Calculated properties

At the derived from AMSET without the carriers' screening of phonons (r2SCAN's bands fitted to HSE06's, with spin-orbit coupling), and from the phonons' Boltzmann equation (r2SCAN+rVV10) level, Li$_6$BaBi$_2$Te (R3m) (temperature: 300) shows a maximum n-type thermoelectric figure of merit at 600 K (κ$_L$ scaled from 300 K) of 0.7.
According to DFT (r2SCAN), a Sc$_5$Tl$_2$O$_2$(211) slab (P4/mmm) has a surface energy per unit area of 1.14 J/m^2.
At the DFT (r2SCAN) level, Cs$_2$Rb$_2$Ag$_2$In$_5$GaTe$_{12}$ (C2/c) (temperature: 300) shows a c-axis phonon thermal conductivity κ$_{ph}$ at room temperature (Boltzmann transport equation, r²SCAN meta-GGA) of 0.18 W/mK.
According to r2SCAN+rVV10, TiSn$_3$O$_5$ (R3) has a shear modulus of 19 GPa and a tensile modulus of 49 GPa.
At the r2SCAN+rVV10 level, Sb$_2$Te$_2$S (R3m) shows a mass density of 5.94 g/cm^3, an E$_{hull}$ (compound itself excluded from the hull) of 53 meV per atom and an E$_{coh}$ per atom of 2.87 eV/atom.
According to Boltzmann equation in PET-MAD, on a structure that the potential relaxed and DFT didn't, Be2Si5N8 (P-42m) (temperature: 300) has a mean LTC at room temperature (phonon Boltzmann equation, machine-learned force field) of 148.43 W/mK, a κ$_{ph}$ at room temperature along the most thermally conductive direction, from the BTE using a machine learning potential (MLP) of 163.50 W/mK, a lattice thermal conductivity along the least conductive direction at room temperature (BTE, machine-learned potential) of 118.28 W/mK, a ratio of κ$_L$ along the most conductive direction to that along the least conductive at room temperature (Boltzmann transport, ML interatomic potential) of 1.38, a directionally averaged lattice thermal conductivity κ$_L$ of the isotopically pure crystal at room temperature from the phonon BTE with an ML potential of 155.28 W/mK and a mode-averaged relative phonon linewidth ⟨Γ/ω⟩ (MLFF + BTE, 300 K) of 0.16 %.
Experimentally, WOCl4 (I4) has a volume of 23.94 Å³/atom (diffraction). At the r2SCAN+rVV10 level, WOCl4 (I4) shows a volume of 23.1 Å³ per atom.
According to DFT (r2SCAN), NaAuGa$_2$Te$_4$ (I$\bar{4}$) has a r2SCAN high-frequency relative permittivity of 9.73.
According to Boltzmann equation in PET-MAD, on a structure that the potential relaxed and DFT didn't, ReOs2GaGe4 (Pnn2) (temperature: 300) has a relative coherence contribution to the lattice thermal conductivity at room temperature (BTE, machine-learned potential) of 30.84 %, a 4ph share of the total scattering rate of heat-carrying phonons at room temperature (phonon BTE with an ML potential) of 12.7 %, a κ-weighted median phonon MFP (MLIP, BTE, 300 K) of 10.7 nm, a BTE-calculated a-axis lattice thermal conductivity κ$_L$ at room temperature using a machine learning potential (MLP) of 1.78 W/mK, a κ$_{ph}$,b (300 K, MLIP + BTE) of 1.57 W/mK and a κ$_L$ along c at room temperature (MLIP-BTE) of 1.24 W/mK.
According to hybrid DFT (HSE06), BaSb$_2$ (P2$_1$/m) has a theoretical band gap of 0.00 eV.
According to HSE06, with r2SCAN's spin-orbit correction, Ga$_3$AlO$_6$ (Cm) has a theoretical bandgap of the photodiode absorber of 4.61 eV.
According to hybrid DFT (HSE06), KGaGeAs2 (R3m) has a theoretical band gap of 0.58 eV.
At the DFT (r2SCAN) level, Rb3Y2ScSe2S4 (P-3m1) shows a shear modulus of 28 GPa and a tensile modulus of 70 GPa.
According to hybrid DFT (HSE06), CaY$_4$ReIr$_2$AlH$_{24}$ (P3m1) has a theoretical band gap of 3.03 eV.
According to DFT (r2SCAN), DyMgNi$_4$H$_6$ (F$\bar{4}$3m) (remark: 4f moments left out) has a net spin moment of 0.00 μ_B/atom.
According to hybrid DFT (HSE06), GaSiPSe (R3m) has a theoretical band gap of 1.21 eV.
At the hybrid DFT (HSE06) level, CdInPS (R3m) shows a net spin moment of 0.00 μ_B/atom.
At the HSE06, on the structure from r2SCAN+rVV10, of the electrons alone, at long wavelengths level, CSe2 (I-42d) shows an optical birefringence from the HSE06 hybrid functional of 0.058 and a refractive index n (HSE06) of 2.736.
According to r2SCAN+rVV10, Ge$_6$W$_8$Mo$_3$As$_6$Te$_5$Se$_2$S$_{15}$ (P3) has a mass density of 6.65 g/cm^3, an E$_{hull}$ (compound itself excluded from the hull) of 35 meV per atom and an E$_{coh}$ per atom of 4.79 eV/atom.
According to r2SCAN+rVV10, Rb$_2$TlP$_7$ (P1) has a volume of 28.1 Å³ per atom.
According to strained cells' stresses (r2SCAN+rVV10), Ca4SbBr5 (C2/m) has a longitudinal modulus C$_L$ as entered in AMSET of 41 GPa.
At the first-order quasi-harmonic phonons in HSE06 (with r2SCAN's k-mesh correction) level, AlSbO$_4$ (aluminium antimonate) (Cmmm) shows a vibrationally corrected HSE06 volume V at room temperature of 10.24 Å³ per atom and a HSE06 share of the thermal expansion from γ > 0 modes offset by γ < 0 modes at room temperature of 2 %.
According to G0W0@PBEsol, Ir2Si (Fm-3m) (start: PBEsol) has a G0W0/PBEsol hot-electron lifetime at 2 eV of 7.3 fs, a hot-electron inelastic scattering length at 2 eV by G0W0 starting from PBEsol of 6.2 nm, an inelastic lifetime τ of 2 eV holes from PBEsol-based G0W0 of 2.5 fs, an inelastic mean free path λ$_h$ for holes at 2 eV from one-shot GW with a PBEsol starting point of 0.9 nm and a hot-electron inelastic scattering length at 5 eV by G0W0 starting from PBEsol of 2.4 nm.
As measured, CuAlO2 (R-3m) has a volume of 10.04 Å³/atom (diffraction). According to DFT (r2SCAN), delafossite copper aluminum dioxide (R$\bar{3}$m) has a volume of 9.9 Å³ per atom.